Simulation summary

| crystal | space group | system | functional | remark | longitudinal acoustic velocity (polycrystalline average) [km s⁻¹] | vt (polycrystal) [km s⁻¹] | Debye temperature from elastic constants [K] | expt. |
|---|---|---|---|---|---|---|---|---|
| galena (PbS) | - | - | MS2 | - | 3.667 | 2.054 | 229.2 | longitudinal speed of sound = 3.65 km/s (from the elastic moduli and density), transverse speed of sound = 1900 m/s (300 K, ultrasonic pulse-echo), Debye temperature = 227 K (200 K, calorimetric) |
| TiCo2Be | Fm-3m | - | PET-OMat-S (machine-learned potential) | - | 6.932 | 3.906 | 583.9 | - |
| SrNbO3 | Pm-3m | lattice parameters set to SrFeO3 values | DFT (PBEsol) | - | 8.896 | 4.285 | 646.1 | - |
| L12 NiAu3 | - | - | DFT (PBEsol) | - | 3.603 | 1.337 | 180.7 | - |
| FeMo7 | Im-3m | - | EAM (force field) | - | 6.254 | 3.419 | 458.3 | - |
| InAl5P6 | Pmm2 | - | DFT (PBEsol) | - | 7.036 | 3.894 | 466.8 | - |
| Mg2C | Fm-3m | - | PET-MAD-S 1.6 (machine-learned potential) | - | 8.712 | 5.441 | 751.3 | - |
| YPtSn | F-43m | - | PET-OMat-S (machine-learned potential) | - | 3.383 | 1.286 | 149.4 | - |
| HfN | P6_3/mmc | - | RPBE | - | 5.592 | 3.123 | 446.7 | HfN (NaCl type, Fm-3m): Debye temperature = 291 K (298 K, diffraction, X-ray Debye-Waller factors) |
| LiAg2Al | Fm-3m | lattice parameters set to LiAg2In values | PET-MAD-S 1.6 (machine-learned potential) | - | 3.388 | 2.053 | 258.5 | - |
| Heusler MnFe2Al | Fm-3m | - | SevenNet-l3i5 (machine-learned potential) | not the ground state | 6.205 | 3.026 | 448.8 | - |
| Fe | Fm-3m | - | PET-OMat-S (machine-learned potential) | - | 5.185 | 3.334 | 500.6 | Fe (Im-3m): longitudinal speed of sound = 5920 m/s (acoustic wave velocities), transverse speed of sound = 3.23 km/s (293 K, isotropic solid), Debye temperature = 470 K (compiled low-temperature limit) |
| Mg7Ta | Fm-3m | - | MACE-MPA-0 (machine-learned potential) | - | 4.921 | 2.660 | 320.1 | - |
| ordered Ge0.5Si0.5 | Fm-3m | - | GFN1-xTB (tight binding) | - | 6.025 | 3.044 | 384.9 | - |
| Hf3InN4 | Pm-3m | - | r2SCAN meta-GGA | - | 5.778 | 3.211 | 466.1 | - |
| LaO | Fm-3m | - | MACE-MPA-0 (machine-learned potential) | - | 5.667 | 2.885 | 377.4 | Debye temperature = 305 K (polycrystal, calorimetric, normal-state heat capacity) |
| Cr4CN3 | Pm-3m | - | MACE-MPA-0 (machine-learned potential) | not the ground state | 7.266 | 3.911 | 644.5 | - |
| Hf3VN4 | Pm-3m | lattice parameters set to Hf3TiN4 values | MACE-MPA-0 (machine-learned potential) | - | 6.014 | 3.300 | 489.0 | - |
| FePtNi6 | Fm-3m | - | EAM (force field) | - | 5.084 | 2.544 | 381.2 | - |
| BaB6 | Pm-3m | - | DFT (PBEsol) | - | 8.658 | 5.520 | 814.8 | Debye temperature = 824 K |
| GaP | R-3m | - | DFT (PBE) | - | 5.735 | 3.473 | 411.1 | GaP (F-43m): longitudinal speed of sound = 6.32 km/s (298 K), transverse speed of sound = 3.75 km/s; GaP (zincblende, F-43m): Debye temperature = 456 K |
| PdCd3 | Pm-3m | lattice parameters set to PdAu3 values | MACE-MPA-0 (machine-learned potential) | - | 4.107 | 1.851 | 240.1 | - |
| half-Heusler NbRuSb | - | - | LDA+SOC | - | 5.587 | 2.788 | 350.4 | - |
| Al4PAs2Sb | Amm2 | - | DFT (PBE) | - | 5.717 | 3.281 | 374.3 | - |